LDA predicts that monoclinic HfO2 (+1% biaxial strain in the (010) plane) has an electron effective mass m* of 1.54 m_e.
PBEsol gives YGaN2 (P3m1) a polycrystalline shear modulus in the Voigt-Reuss-Hill approximation of 37.25 GPa, a Hill Young's modulus EH of 101.9 GPa, a C11 of 186.6 GPa, a C12 of 90.56 GPa and a C13 of 105.8 GPa.
optB88-vdW predicts that Nb3CoPd2Ge3 (Amm2) has a density of states within about 0.2 eV of the Fermi energy of 0.811 states/eV per atom.
r2SCAN predicts that InSbSe3 (R3m) (at 8 GPa) has a cell volume per atom of 22.6 Å³/atom.
LDA predicts that Mo2RhPt (Pmm2) (+1.6% biaxial strain in the (100) plane) has a theoretical energy gap of 0.00 eV.
MACE-MPA-0 (machine-learned potential) gives CdTiCo6C2 (P4/mmm) an incompressibility of 206 GPa.
PBE predicts that RbCdF3 (Pm-3m) has an εs of 15.6.
PBE+D3(BJ) predicts that ordered CdCl1.5Br0.5 (P3m1) has an incompressibility of 20 GPa.
LDA gives ZrSn3C4 (P-43m) (+0.5% uniaxial strain along [001]) an electron effective mass m* of 0.39 m_e.
PBEsol gives SrTiNi2Zn (Amm2) (-2% biaxial strain in the (001) plane) a cell volume per atom of 17.4 Å³/atom.
r2SCAN gives Pb2ZrNbO6 (P4/mmm) a density of states within about 0.2 eV of the Fermi energy of 0.360 states/eV per atom.
r2SCAN predicts that zinc-blende GeC (F-43m) (+2.4% uniaxial strain along [111]) has a theoretical Eg^dir of 3.415 eV.
PBEsol gives Mg2HfSnO6 (I4/m) a cell volume per atom of 12.0 Å³/atom.
GW (G0W0@PBE) gives ZrSiC2 (P63mc) (-3% biaxial strain in the (0001) plane) a theoretical Eg^dir of 1.076 eV.
PBEsol predicts that Cd3Ga2O6 (R3m) (+1.5% uniaxial strain along [11-20]) has an average strain perpendicular to the loading direction of -0.652 %.
r2SCAN gives rock-salt RbCl (Fm-3m) a cell volume per atom of 36.2 Å³/atom. In the lab, it shows a volume of 35.60 Å³/atom (diffraction).
PBE+U predicts that CrTa2VO8 (Cmmm) has a theoretical E_CBM − E_VBM over the mesh k-points only (may exceed the true Eg, taken as 0 if below 0.1 eV) of 1.37 eV.
r2SCAN predicts that MnFe2NiB2 (Fmm2) (+3.6% shear strain between [100] and [010]) has a theoretical energy gap of 0.00 eV.
LDA gives Sn2Si4C5Ge (P3m1) (-1% biaxial strain in the (0001) plane) a density of states within about 0.4 eV of the Fermi energy of 0.159 states/eV per atom.
r2SCAN gives TiNbCSi (R3m) (at 6 GPa) a cell volume per atom of 13.2 Å³/atom.
WC gives PdNi6Cu2Sn3 (P-3m1) (at 3 GPa) a density of states within about 0.4 eV of the Fermi energy of 0.550 states/eV per atom.
PBEsol predicts that Cd2InSbO2 (I4/mmm) (at 2.5 GPa) has a cell volume per atom of 17.9 Å³/atom.
PET-OMat-S (machine-learned potential) gives NbN (I41md) a cell volume per atom of 11.1 Å³/atom. In the lab, NbN (Fm-3m) shows a volume of 10.47 Å³/atom (diffraction).
MACE-MPA-0 (machine-learned potential) predicts that FeNi2Te4 (Fd-3m) has a cell volume per atom of 21.5 Å³/atom.
MACE-MPA-0 (machine-learned potential) predicts that beta-Mn2V2O7 (C2/m) (-1.2% uniaxial strain along [010]) has a strain energy of 0.527 meV per atom and a stress along the uniaxial loading direction (positive for tension) of -1.030 GPa.
LDA predicts that wurtzite BN (+3% uniaxial strain along [0001]) has a unit-cell parameter a of 2.519 Å, a unit cell dimension c of 4.300 Å, a volumetric mass density of 3.487 g/cc, a nearest-neighbor distance averaged over all atoms of 1.551 Å, a shortest B nearest-neighbour distance of 1.551 Å and a longest B–neighbour distance in the first coordination sphere of 1.612 Å. Measurements on unstrained BN (wurtzite, P63mc) find a = 2.55 Å (300 K) and a density of 3.49 g/cm³ (296 K).
PBE gives TaSbS5 (Pm) an avg. 1NN shell distance (S site) of 2.497 Å.
PBE gives ZrCoNiSi2 (I-4m2) a density of states within about 0.2 eV of the Fermi energy of 0.538 states/eV per atom, a spin polarization around the Fermi energy of 5.37 % and a maximum local spin moment of 0.687 Bohr magnetons.
r2SCAN gives AlCu (P-6m2) a density of states within about 0.2 eV of the Fermi energy of 0.221 states/eV per atom and an average Fermi velocity of 8.548 10⁵ m/s.
WC gives a two-dimensional (2D) nanosheet of ordered GeS0.5Se0.5 (-2% biaxial strain in its plane) an E_vac − E_VBM of 4.05 eV.
rSCAN predicts that Ge4S2SeTe (Pm) (+2% biaxial strain in the (001) plane, other dimensions held) has an electron effective mass m* of 0.25 m_e.
PBEsol predicts that Fe2OS (P-6m2) (at 10 GPa) (remark: doubtful) has an average Fermi velocity of 2.112 10⁵ m/s.